β-Si₃N₄, +3% uniaxial strain along [11-20] by DFT-PBE -> cell volume per atom 10.8 Å³ per atom [experiment: unstrained Si3N4 (P63/m): volume = 10.39 Å³/atom (150 K, diffraction)]
La₂YScO₆ (P3m1, No. 156) by WC -> electron effective mass 1.60 m₀
GaAsP₂Se₆ (P2₁, No. 4) by DFT (LDA) -> harmonic mean of the directional hole effective masses 0.639 m₀
Lu₂InGaSe₆ (P6̄m2, No. 187) by WC -> calculated VBM–CBM gap 0.00 eV
Er₂PrCo₂Ge₂ (Pbcm, No. 57) by DFT-PBE -> lattice parameter a 5.613 Å, b 7.765 Å, unit-cell edge length c 12.79 Å
SnGeSi₂O₈ (P2/m, No. 10) by DFT (r2SCAN) -> electron effective mass 0.30 m₀
fcc Ir (Fm3̄m, No. 225) by DFT-PBE -> cell volume per atom 14.5 Å³ per atom [experiment: volume = 14.15 Å³/atom (diffraction)]
Hf8C5 (R-3m) by SCAN -> formation enthalpy -0.89 eV atom⁻¹
Al2B3N5 (R3m) by DFT-PBEsol -> harmonic mean of the directional hole effective masses 1.013 m₀
CrNbN2 (Imma) by DFT-PBEsol -> Poisson's ratio (Voigt–Reuss–Hill average) 0.301, longitudinal sound velocity vl (polycrystalline) 7.997 km/s, transverse elastic wave velocity in the polycrystal 4.266 km/s, Debye temperature from elastic constants 668.2 K
B2 RuGa (Pm-3m) by PET-OMAD-S (machine-learned potential) (remark: without LO-TO splitting) -> highest phonon wavenumber at q = 0 (without LO–TO splitting) 221 cm^-1
Hf₂TiN₃ (P2/m, No. 10) by PW91 -> cell volume per atom 11.2 Å³ per atom
Au₃Cu₅Sn₈ (Pm, No. 6), +2% uniaxial strain along [001] by WC -> calculated VBM–CBM gap 0.00 eV
CoCu (C2/m) by DFT-PBE -> cell volume per atom 11.5 Å³ per atom
delta-WN by DFT (r2SCAN) -> average DOS within approximately ±0.2 eV of the Fermi level 0.491 states/eV per atom, mean magnitude of the group velocity on the Fermi surface 7.315 10⁵ m/s
Ba2TiSnO6 (Fm-3m), +1.6% biaxial strain in the (001) plane by DFT-PBE -> cell volume per atom 14.3 Å³ per atom
Li3Ag5 (P3m1) by DFT-PBE -> average DOS within approximately ±0.2 eV of the Fermi level 0.331 states/eV per atom
BaAl₂SnO₆ (R32, No. 155) by DFT-PBE -> harmonic mean of the directional hole effective masses 1.200 m₀
1T-SnSe₂ (P3̄m1, No. 164) by r²SCAN+rVV10 (remark: without LO-TO splitting) -> highest phonon wavenumber at q = 0 (without LO–TO splitting) 250 cm^-1
In₃Ga₂AlSb₆ (Cm, No. 8), +0.75% biaxial strain in the (001) plane by DFT-PBEsol -> cell volume per atom 32.0 Å³ per atom
MnO (R3̄m, No. 166) by DFT (r2SCAN) (remark: doubtful: it includes the strain energy of another functional's geometry) -> formation enthalpy -1.93 eV atom⁻¹ [experiment: MnO (cubic, Fm-3m): formation enthalpy = -385.1 kJ/mol (298 K)]
Sc2Y3In3O12 (R3) by DFT-PBEsol -> calculated density 5.715 g/cm³, average nearest-neighbor distance 2.117 Å, lattice parameter a 5.546 Å, unit-cell edge length c 29.23 Å, average nearest-neighbor distance at the 6-coordinate Y site 2.274 Å
SnCl₃ (P3̄1m, No. 162) by PBE+D3(BJ) -> calculated VBM–CBM gap 0.00 eV
BaTaTe₃ (P6₃/mmc, No. 194), at 1.5 GPa by DFT-PBEsol -> lattice parameter a 7.566 Å, unit-cell edge length c 6.033 Å, calculated density 7.784 g/cm³, average nearest-neighbor distance 2.957 Å, shortest Ba–X distance (X in the first shell) 3.633 Å, maximum distance from Ba to its first-shell neighbors 3.787 Å
γ′-Ni₃Ga by AM05 -> average DOS within approximately ±0.2 eV of the Fermi level 0.974 states/eV per atom, mean magnitude of the group velocity on the Fermi surface 2.279 10⁵ m/s, spin polarization near the Fermi level -39.87 %, maximum spin magnetic moment on a single atom 0.257 Bohr magnetons
VP2O7 (P21), -2.4% biaxial strain in the (100) plane by SevenNet-0 (machine-learned potential) -> cell volume per atom 12.8 Å³ per atom [experiment: unstrained VP2O7 (P21): volume = 12.38 Å³/atom (diffraction)]
WSiC2 (R3m) by MACE-MPA-0 (machine-learned potential) -> elastic tensor component C44 71.26 GPa, Poisson's ratio (Voigt–Reuss–Hill average) 0.287, longitudinal sound velocity vl (polycrystalline) 5.854 km/s, transverse elastic wave velocity in the polycrystal 3.199 km/s, Debye temperature from elastic constants 470.6 K
Ru₂ZrN₃ (P3̄m1, No. 164) by MACE-MPA-0 (machine-learned potential) (remark: without LO-TO splitting) -> highest phonon wavenumber at q = 0 (without LO–TO splitting) 417 cm^-1
MnPtNi₆ (P4/mmm, No. 123) by optB88-vdW -> cell volume per atom 11.7 Å³ per atom
Cr₂Se₃ (R3̄, No. 148), +0.75% uniaxial strain along [0001] by hybrid DFT (HSE06) -> magnetic moment 0.00 μB/atom
AuSb3 (P4/mmm) by DFT-PBEsol -> formation enthalpy 0.08 eV atom⁻¹
Tb4CrGa6Sn6 (Im-3m) by DFT-PBE -> lattice parameter a 9.107 Å